Simulation summary

* Sr2ZrRuO6 (space group I4/m, #87), uniaxial strain ∥ [001]: +2.4%, transverse dimensions constant: optB88-vdW D(E) averaged from about 0.2 eV below to about 0.2 eV above E_F 0.280 states/eV per atom, spin polarization around the Fermi energy -96.02 %, maximum site-projected spin moment 1.399 μB
* ThCo5 (space group P6/mmm): optB86b-vdW D(E) averaged from about 0.2 eV below to about 0.2 eV above E_F 1.586 states/eV per atom, spin polarization around the Fermi energy -65.28 %, maximum site-projected spin moment 1.301 μB [experimental value: ordered moment = 1.16 μB (for Co, magnetization)]
* ordered Sn0.5Ge0.5 (space group I-4m2, #119), at 6 GPa: PBEsol D(E) averaged from about 0.2 eV below to about 0.2 eV above E_F 0.391 states/eV per atom, ⟨v_F⟩ 13.27 10⁵ m/s
* TiCrC2 (space group R-3m, #166), -2.4% strain applied along the [0001] axis: PBE D(E) averaged from about 0.2 eV below to about 0.2 eV above E_F 0.584 states/eV per atom, ⟨v_F⟩ 2.607 10⁵ m/s, E_strained − E_unstrained 7.910 meV/atom, uniaxial tensile stress (negative in compression) -11.18 GPa
* ZrTa2 (space group Fd-3m): PBE D(E) averaged from about 0.2 eV below to about 0.2 eV above E_F 2.112 states/eV per atom
* NiCo2Al3 (space group P-3m1, #164): PBE D(E) averaged from about 0.2 eV below to about 0.2 eV above E_F 0.454 states/eV per atom, spin polarization around the Fermi energy 18.50 %, maximum site-projected spin moment 0.525 μB, directionally averaged bare plasma frequency 5.051 eV, basal-plane Drude plasma energy ħω_p 5.037 eV, c-axis unscreened plasma energy 5.080 eV
* CoCu (space group P-6m2, #187): PBE D(E) averaged from about 0.2 eV below to about 0.2 eV above E_F 0.979 states/eV per atom, ⟨v_F⟩ 3.212 10⁵ m/s, spin polarization around the Fermi energy -65.56 %, maximum site-projected spin moment 1.590 μB
* VSi2 (space group P6422, #181), using the NbSi2 cell parameters: PBE D(E) averaged from about 0.2 eV below to about 0.2 eV above E_F 0.612 states/eV per atom
* CuZr (space group Cm, #8): PBEsol D(E) averaged from about 0.2 eV below to about 0.2 eV above E_F 1.001 states/eV per atom, E − E(CsCl-type) -31.57 meV/atom
* CrMoO6 (space group P4/mmm, #123): PBE D(E) averaged from about 0.2 eV below to about 0.2 eV above E_F 0.475 states/eV per atom
* BaCoSO (space group Cmcm, #63), biaxially strained by -2% in the (100) plane: WC D(E) averaged from about 0.2 eV below to about 0.2 eV above E_F 0.557 states/eV per atom, spin polarization around the Fermi energy -74.96 %, maximum site-projected spin moment 2.363 μB [experimental value: BaCoSO (Cmcm): ordered moment = 2.75 μB (for Co, at 3.5 K, by neutron diffraction, on a powder)]
* In4P3Cl3 (space group Cm, #8): PBEsol D(E) averaged from about 0.2 eV below to about 0.2 eV above E_F 0.146 states/eV per atom
* AlBNSb (space group Cm, #8), -2.25% strain applied along the [010] axis: vdW-DF-cx D(E) averaged from about 0.2 eV below to about 0.2 eV above E_F 0.312 states/eV per atom
* Sn4C3Ge (space group R3m, #160), biaxially strained by +1.6% in the (0001) plane: LDA D(E) averaged from about 0.2 eV below to about 0.2 eV above E_F 0.119 states/eV per atom, direction-averaged in-plane stress σ_ip (positive for tension) 3.126 GPa
* WC-type TaC: PBEsol D(E) averaged from about 0.2 eV below to about 0.2 eV above E_F 0.810 states/eV per atom, ⟨v_F⟩ 3.758 10⁵ m/s
* NiAs-type AlP (space group P63/mmc, #194): r2SCAN D(E) averaged from about 0.2 eV below to about 0.2 eV above E_F 0.119 states/eV per atom, energy relative to wurtzite 311.8 meV/atom
* SiPd (space group P63/mmc, #194): optB86b-vdW D(E) averaged from about 0.2 eV below to about 0.2 eV above E_F 0.508 states/eV per atom
* Ag2Cu3NiSn2 (space group Pm, #6): r2SCAN D(E) averaged from about 0.2 eV below to about 0.2 eV above E_F 0.330 states/eV per atom
* TaSnS3Se (space group P3m1, #156), using the VSnS3Se cell parameters: LDA D(E) averaged from about 0.2 eV below to about 0.2 eV above E_F 0.353 states/eV per atom
* Ni2ReSn (space group Fm-3m), on the lattice of Ni2MnSn: r2SCAN D(E) averaged from about 0.2 eV below to about 0.2 eV above E_F 0.660 states/eV per atom, ⟨v_F⟩ 3.386 10⁵ m/s, spin polarization around the Fermi energy 3.17 %, maximum site-projected spin moment 1.387 μB
* Na2Ti2Sb2O (space group I4/mmm, #139), biaxially strained by +2.4% in the (001) plane: PBE D(E) averaged from about 0.2 eV below to about 0.2 eV above E_F 0.515 states/eV per atom, spin polarization around the Fermi energy -12.56 %, maximum site-projected spin moment 0.248 μB, E_strained − E_unstrained 9.816 meV/atom, direction-averaged in-plane stress σ_ip (positive for tension) 3.044 GPa
* Pt6GaSb (space group P4/mmm): PBE D(E) averaged from about 0.2 eV below to about 0.2 eV above E_F 0.418 states/eV per atom
* TiCrAlC (space group P-3m1, #164), biaxially strained by +1% in the (0001) plane: WC D(E) averaged from about 0.2 eV below to about 0.2 eV above E_F 0.460 states/eV per atom, E_strained − E_unstrained 2.567 meV/atom, direction-averaged in-plane stress σ_ip (positive for tension) 3.404 GPa
* Sn4Ge3 (space group C2/m, #12), biaxially strained by +1.2% in the (010) plane: PBE D(E) averaged from about 0.2 eV below to about 0.2 eV above E_F 0.497 states/eV per atom, direction-averaged in-plane stress σ_ip (positive for tension) 0.390 GPa